Simulation summary

According to WC, W2MoSi6 in C222 (-1.5% uniaxial strain along [001]) (remark: doubtful: it includes the strain energy of another functional's geometry) has an E_strained − E_unstrained of 3.641 meV/atom.
At the PBEsol level, MgGaCH in P4/mmm shows a V/N of 10.5 A^3/atom.
At the PET-OMat-S (machine-learned potential) level, orthorhombic VTiGe2Si2 in F222 shows a minimum optical phonon frequency ω_min at the Γ point (imaginary modes negative) of 119.8 1/cm.
According to PBEsol, ABW-type CsAlSiO4 has a ΔEf of -2.86 eV per atom.
At the PBE level, wurtzite ZnO in P63mc shows a V/N of 12.4 A^3/atom. When it is measured, the volume is 11.90 Å³/atom (293 K, diffraction).
According to rSCAN, rhombohedral GeZrO4 in R-3m (lattice fixed to that of HfZrO4) has a theoretical Eg^dir of 2.377 eV.
At the PBEsol level, tetragonal Al3FeCo2Ni2 in I4mm (+1.6% [100] uniaxial strain) shows a N(E) within ~0.2 eV of EF of 0.555 states/eV per atom, a spin polarization near EF of -19.65 %, a maximum local spin moment of 2.765 μ_B, an E_strained − E_unstrained of 2.175 meV/atom and a uniaxial stress (+ tensile, − compressive) of 4.128 GPa.
At the r2SCAN level, cubic Co3Te4 in Fd-3m shows a maximum local spin moment of 1.397 μ_B.
At the PBE level, Be2GaN2Cl in P-6m2 (on the lattice of Be2LuN2Cl) (remark: doubtful) shows a directionally averaged hole effective mass (harmonic mean) of 0.888 m0.
At the r2SCAN level, hexagonal Ac3In in P63/mmc shows a N(E) within ~0.2 eV of EF of 1.235 states/eV per atom.
At the optB86b-vdW level, a sheet of Bi3SbTe6 shows a theoretical Eg^dir of 1.125 eV.
At the PBE level, monoclinic YScAlN3 in P21 shows an average distance from the Sc site to its 4 nearest neighbors of 2.124 angstrom.
At the PBE level, cubic NaAu2 in Fd-3m (pressurized to 10 GPa) shows a V/N of 18.9 A^3/atom. When NaAu2 (Fd-3m) at ambient pressure is measured, the volume is 20.16 Å³/atom (diffraction).
At the EAM (force field) level, Fe6PtAu in P4/mmm shows a GH of 40.86 GPa, an E_VRH of 112.1 GPa, a C11 of 165.7 GPa, a C12 of 133.6 GPa, a C13 of 135.6 GPa and a C33 of 164.9 GPa.
According to PBEsol, trigonal HfZr2WN4 in P3m1 (pressurized to 4.5 GPa) has a N(E) within ~0.2 eV of EF of 0.437 states/eV per atom.
At the rSCAN level, a 2D slab of iron thiogallate (remark: not the ground state) shows a net magnetization of 0.57 μB per atom.
At the PET-OMat-S (machine-learned potential) level, orthorhombic InBAsSb in Pmm2 shows a V/N of 23.3 A^3/atom.
At the r2SCAN level, rhombohedral Nb2CN in R-3m shows a V/N of 11.1 A^3/atom.
At the PET-OMAD-S (machine-learned potential) level, monoclinic Ga2Al2NP3 in Pm shows a V/N of 17.8 A^3/atom.
According to HSE06@PBE, rhombohedral LuTlPI in R3m (under biaxial strain of -2.4% in the (0001) plane) has a theoretical Eg^dir of 3.186 eV.
According to PBE, trigonal SnPbSi in P3m1 (lattice fixed to that of SnGeSi) has a N(E) within ~0.4 eV of EF of 0.353 states/eV per atom.
At the PBEsol level, trigonal NiCuIn3 in P3m1 (-0.5% [1-100] uniaxial strain) shows a N(E) within ~0.2 eV of EF of 0.226 states/eV per atom, an E_strained − E_unstrained of 0.163 meV/atom and a uniaxial stress (+ tensile, − compressive) of -0.501 GPa.
At the PBEsol level, cubic Ba2BiTaO6 shows a V/N of 15.8 A^3/atom.
At the PBEsol level, monoclinic Mg2CdZnS4 in Pm (under biaxial strain of +0.75% in the (010) plane) shows a theoretical bandgap energy of 1.93 eV.